First-principles data

When RbTaF6 (space group Fm-3m, #225) (uniaxially strained by +2% along [001]) is calculated with r2SCAN meta-GGA, the total energy per atom referenced to zero strain is 1.016 meV/atom and the uniaxial stress (+ tensile, − compressive) is 0.574 GPa.
We ran HISS on rhombohedral LaFeO3 (space group R-3c, #167) and found that its highest spin moment of any atom is 4.253 Bohr magnetons. Experiment gives LaFeO3 (orthorhombic perovskite, Pnma) an ordered moment of 4.6 μB (for Fe).
When RuCoPbO6 (space group P312, #149) (under 4 GPa) is calculated with r2SCAN meta-GGA, the magnetic moment per atom is 0.33 μB per atom.
We ran r2SCAN meta-GGA on AlLa (space group Pm-3m, #221) (using the MgLa cell parameters) and found that its D(E) averaged from about 0.2 eV below to about 0.2 eV above EF is 0.397 states/eV per atom, its ⟨vF⟩ is 5.085 10⁵ m/s, its directionally averaged bare plasma frequency is 3.115 eV and its ⟨ρλ⟩ (orientational average) is 33.12 10⁻¹⁶ Ω m².
We ran HSE06 hybrid DFT on Zn2CdHgS4 (space group P-42m, #111) and found that its ΔHf is -0.73 eV per atom.
When Ag2In (space group Fd-3m, #227) is calculated with HSE06 hybrid DFT (remark: without LO-TO splitting), the highest optical phonon frequency at Γ is 227 cm⁻¹.
When Cs2TaOCl5 (space group I4mm, #107) is calculated with TM, the atomic volume is 28.6 A^3/atom.
When RbNiPF6 (space group P3, #143) is calculated with HSE06 hybrid DFT (remark: without LO-TO splitting), the highest optical phonon frequency at Γ is 841 cm⁻¹.
We ran OFR2 on Be2Cd2SeS3 (space group Pm, #6) and found that its atomic volume is 19.7 A^3/atom.
We ran HSEsol on InGaZnO4 (space group R3m, #160) and found that its calculated Eg is 2.84 eV. As measured, InGaZnO4 (R-3m) has a band gap of 3.5 eV (single crystal).
When HfNb2C (space group Cmmm, #65) is calculated with PBEsol+SOC, the D(E) averaged from about 0.2 eV below to about 0.2 eV above EF is 0.545 states/eV per atom.
We ran DFT (PBEsol) on Si7C (space group Pmm2) (+1.2% uniaxial strain along [010]) (remark: without LO-TO splitting) and found that its highest optical phonon frequency at Γ is 689 cm⁻¹.